DFT results

defect chalcopyrite cadmium aluminum sulfide (I-4), neutral Al-site vacancy (site 2 of 2), periodic cell with 35 atoms by PBE → net μ_spin per cell 3 Bohr magnetons, max. atomic spin moment ms 0.585 Bohr magnetons
Ga5P2As2Sb (R3m), (11-20) facet, t_film = 4.1 Å by LDA → EA 3.86 eV
MnAl12 (Im-3), (001) facet, t_film = 11.1 Å by WC → density of states N(E) averaged over approximately EF ± 0.2 eV 0.405 states/eV per atom
LuAgSe2 (P2_12_12_1), (001) facet, t_film = 13.4 Å by HSE06@PBE → VBM depth below vacuum 6.45 eV
CoCuAl (I4mm), (110) facet, t_film = 8.0 Å by r2SCAN (remark: doubtful: it includes the strain energy of another functional's geometry) → E_surf 2.02 J/m^2
Zr2AlN (P63/mmc), B substituting for N, 1 in 8 by PBE → cell length a 3.273 angstrom, lattice constant c 14.45 angstrom, average bond length at the dopant site (6 nearest neighbors) 2.319 angstrom, relative change in volume per atom 1.411 %
CdI2-type stannic selenide by PET-MAD-S 1.6+D3(BJ) (machine-learned potential) → V/N 26.1 A^3/atom [lab value: volume 25.74 Å³/atom (diffraction)]
C54 titanium disilicide, (010) facet, t_film = 10.2 Å by r2SCAN+D3(BJ) → work function φ 4.68 eV [lab value: TiSi2 (Fddd): work function 3.95 eV]
In3GaTe4 (I422) by PBEsol → formation energy per atom -0.21 eV per atom
anatase hafnium(IV) oxide, (110) facet, t_film = 5.6 Å by BLYP (remark: doubtful: it includes the strain energy of another functional's geometry) → E_surf 1.45 J/m^2
PtPdSi2 (Pmn2_1), (010) facet, t_film = 5.5 Å by PBEsol (remark: doubtful) → density of states N(E) averaged over approximately EF ± 0.2 eV 0.610 states/eV per atom
CuGaSSe (P3m1) by PBEsol → density of states N(E) averaged over approximately EF ± 0.2 eV 0.250 states/eV per atom, average Fermi velocity 2.445 10⁵ m/s
HfNb2WO8 (Pmmm) by PBEsol → V/N 11.7 A^3/atom
magnesium metagermanate ilmenite, (11-20) facet, t_film = 7.4 Å by rigid-ion Morse (force field) → E_surf 1.89 J/m^2
RuWN2 (P3m1) by LDA → cell length a 2.824 angstrom, lattice constant c 6.375 angstrom, crystal density 11.80 g/cm^3, average distance from each atom to its closest neighbor 1.995 angstrom, separation of the closest pair of atoms 1.976 angstrom
copper monoxide (P4_2/mmc), (101) facet, t_film = 10.1 Å by PBEsol → average distance from each atom to its closest neighbor 1.874 angstrom, slab thickness d between the centres of the outermost atoms 8.584 angstrom, separation of the closest pair of atoms 1.822 angstrom
MoSSe, neutral antisite Se on the S sublattice in a sheet, periodic cell with 36 atoms by PBE (remark: doubtful) → EA 3.69 eV
breithauptite (nickel monoantimonide), (11-20) facet, t_film = 5.9 Å by r2SCAN → average distance from each atom to its closest neighbor 2.514 angstrom, slab thickness d between the centres of the outermost atoms 3.988 angstrom, separation of the closest pair of atoms 2.475 angstrom
monoclinic aluminum orthoniobate, (100) facet, t_film = 5.8 Å by PBE → EA 3.90 eV
Zr3CN (R-3), Sc dopant on a Zr site, 1/18 substitution by PET-OMat-S (machine-learned potential) → ΔE_sub 0.33 eV
diindium trisulfide (R-3c), (0001) facet, t_film = 8.9 Å by PBE → VBM depth below vacuum 6.85 eV
HfTiSi2 (P21/m), (010) surface, 3.7 Å film by PBEsol → work function φ 4.23 eV
IrCo (R-3m), (11-20) facet, t_film = 4.0 Å by SevenNet-l3i5 (machine-learned potential) (remark: not the ground state) → E_surf 3.18 J/m^2
CoFe (R-3m), (10-10) facet, t_film = 5.7 Å by PBE → total magnetic moment per atom 2.21 Bohr magnetons per atom